Calculated properties

| formula | symmetry | system | functional | remark | result | experimental value |
|---|---|---|---|---|---|---|
| SnHgAg₂S₄ | I4̄2m | +1% strain along the [001] axis, no transverse cell relaxation | PBEsol | - | lowest zone-center optical phonon frequency (negative if imaginary) 29.07 1/cm | - |
| Nb₂Ti₂N₃ | C2/m | - | MACE-MPA-0 (machine-learned potential) | without LO-TO splitting | ω_max(Γ) 566 1/cm | - |
| Ta₂SiB | P6₃/mmc | in the unit cell of Ta₂GaB | r2SCAN | - | room-temperature resistivity 15.2 micro-ohm cm | - |
| Pd₂K₄SO₅ | Cm | - | optPBE-vdW | doubtful: the cell and its end members may not have kept one structure | mixing energy relative to K₂PdO₃ and K₂PdS₃ in the C2/m structure 53.02 meV atom⁻¹ | - |
| K2CaTiS4 | P2/m | - | PET-OMat-S (machine-learned potential) | - | lowest zone-center optical phonon frequency (negative if imaginary) -144.9 1/cm | - |
| Cu₄PdTa | F4̄3m | - | HSE06 | - | calculated Eg 0.00 eV | - |
| BaSnZnSb2 | Cmc21 | at 1 GPa | PBEsol | - | D(E) averaged from about 0.2 eV below to about 0.2 eV above EF 0.182 states/eV per atom | - |
| La2Rh2AlSi | P4mm | on the lattice of La2Co2AlSi | PBEsol | - | D(E) averaged from about 0.2 eV below to about 0.2 eV above EF 0.442 states/eV per atom | - |
| SnMoW | I4/mmm | - | PBEsol | without LO-TO splitting | ω_max(Γ) 250 1/cm | - |
| MgSnS3 | R-3 | - | r2SCAN+D3(BJ) | - | electron band mass 0.67 m0 | - |
| Al₃B₂As₅ | Imm2 | +1.5% isotropic strain within the (100) plane | PET-MAD-S 1.6+D3(BJ) (machine-learned potential) | - | atomic volume 19.1 Å^3/atom | - |
| ordered Zn₀.₇₅Cd₀.₂₅CN₂ | R3̄m | - | PET-OMAD-S (machine-learned potential) | - | compression modulus 109 GPa | - |
| monoclinic diarsenic tritelluride | - | -4.5% strain applied along the [001] axis | rVV10 | - | atomic volume 29.8 Å^3/atom | unstrained As2Te3 (C2/m): volume = 28.35 Å³/atom (300 K, diffraction) |
| CdSiN₂ | I4̄m2 | - | LDA | - | D(E) averaged from about 0.2 eV below to about 0.2 eV above EF 0.128 states/eV per atom | - |
| Co₂MnVTa₂ | C2/m | - | optB88-vdW | - | D(E) averaged from about 0.2 eV below to about 0.2 eV above EF 1.291 states/eV per atom; spin polarisation of the electronic states near the Fermi level -9.92 %; largest local magnetic moment (spin contribution) 1.027 Bohr magnetons | - |
| Ti₄SbN₂S | P6̄m2 | - | SCAN | - | calculated Eg 0.00 eV | - |